Calculated properties

At the DFT (PBEsol) level, CaInRu in No. 62 shows a calculated E_g of 0.0 eV.
According to SevenNet-0 (machine-learned potential), O8Ta2TiY in No. 3 has an incompressibility of 154 GPa.
According to optB88-vdW+SOC, CoFe2Pd3 in No. 10 has a magnetic moment of 1.5 μB/atom.
At the DFT (PBEsol) level, Co2AlSi2 in P-3m1 (+3.38% shear strain between [1-100] and [11-20]) shows a density of states within about 0.2 eV of the Fermi energy of 0.295 states/eV per atom, an elastic strain energy of 4.996 meV/atom and a shearing stress of 3.920 GPa.
According to HSE06 hybrid DFT, SSe7Zn8 in No. 156 has an electron effective mass m* of 0.14 m_0.
At the DFT-LDA level, Al4Pt3 in No. 166 shows a density of states within about 0.2 eV of the Fermi energy of 0.372 states/eV per atom.
At the mBEEF level, GeTa in No. 216 shows a density of states within about 0.2 eV of the Fermi energy of 0.746 states/eV per atom and an average electron speed at the Fermi level of 4.130 10⁵ m/s.
According to r²SCAN+rVV10, Nb3SnS5Se3 in P3m1 (at 0.5 GPa) has a mean atomic volume of 21 Å^3/atom.
Measurements on CoGeMn2 (F-43m) find a saturation moment per atom of 0.7475 μB (polycrystal, 5 K, SQUID). According to DFT-LDA, Hg2CuTi-type CoGeMn2 has a magnetic moment of 0.7 μB/atom.
At the r2SCAN meta-GGA level, a sheet of Sb2SeS2 (+1.5% biaxial strain in its plane) shows a valence band maximum below the vacuum level of 5.5 eV.
According to DFT (PBEsol), Ni6SiV in No. 123 has a mean atomic volume of 11 Å^3/atom.
According to PBEsol+SOC, Au7Ta5 in No. 12 (in the V5Au7 lattice) has a density of states within about 0.4 eV of the Fermi energy of 0.698 states/eV per atom.
According to DFT (PBEsol), Hg5Se5TeZn in No. 143 has a mean atomic volume of 29 Å^3/atom.
According to DFT-LDA, AuPb2Pt in No. 164 has an elastic stiffness constant C13 of 76.23 GPa, an elastic stiffness constant C33 of 199.1 GPa, an elastic stiffness constant C44 of 29.82 GPa, a Hill-averaged Poisson ratio of 0.385, a v_L (polycrystal) of 2.981 km/s and an aggregate shear-wave velocity V_S of 1.289 km/s.
At the mBEEF level, TiIrCoCu in Pmmm shows a density of states within about 0.2 eV of the Fermi energy of 0.394 states/eV per atom, an average electron speed at the Fermi level of 4.312 10⁵ m/s, a spin polarization ratio near the Fermi energy of -39.46 % and a largest local spin magnetic moment μ_spin of 1.405 μ_B.
At the r2SCAN meta-GGA level, CuInNiPd in No. 47 shows a density of states within about 0.2 eV of the Fermi energy of 0.300 states/eV per atom and an average electron speed at the Fermi level of 5.101 10⁵ m/s.
According to DFT (PBEsol), Hf4Mn5Zr in No. 123 (remark: doubtful: the cell isn't fully relaxed) has a mean atomic volume of 15 Å^3/atom.
At the PET-MAD-S 1.6 (machine-learned potential) level, As4BePb2Zn in No. 40 shows an aggregate shear-wave velocity V_S of 2.228 km/s and a Θ_D (elastic) of 252.0 K.
According to DFT (PBEsol), PtRu3 in No. 44 has an incompressibility of 333 GPa.
According to DFT (PBEsol), MgS6Zn5 in No. 21 has an incompressibility of 75 GPa.
At the HSE06 hybrid DFT level, AlCo5Cu in No. 107 (+1.6% biaxial strain parallel to (001)) (remark: doubtful: the cell isn't fully relaxed) shows a density of states within about 0.2 eV of the Fermi energy of 0.286 states/eV per atom, a spin polarization ratio near the Fermi energy of -12.75 %, a largest local spin magnetic moment μ_spin of 2.227 μ_B, an elastic strain energy of 40.62 meV/atom and a half-trace of the in-plane stress tensor (compression negative) of -5.835 GPa.
According to PET-OMat-S (machine-learned potential), cubic spinel Ge2N4Si (-0.75% biaxial strain parallel to (001)) has a mean atomic volume of 10 Å^3/atom.
According to DFT-LDA, Pt5CuP in P4/mmm (-1.2% uniaxial strain along [100]) has a density of states within about 0.2 eV of the Fermi energy of 0.749 states/eV per atom, an elastic strain energy of 1.036 meV/atom and a uniaxial stress (tension positive) of -1.833 GPa.
According to rev-vdW-DF2, CaCl4Ge in No. 12 (in the CaSnCl4 lattice) has a directional harmonic mean hole mass ⟨1/m_h*⟩⁻¹ of 1.329 m_0.